Crystal  Symmetry  Case  Functional  Calculated electronic band gap [eV]  measured
Mg2AuSn  P4/mmm  -  HSE03+SOC  0.00  -
HfN(10-10)  #194  10.8 Å film  HSE06  0.00  bulk HfN (Fm-3m): band gap = 0 eV (a metal, no gap)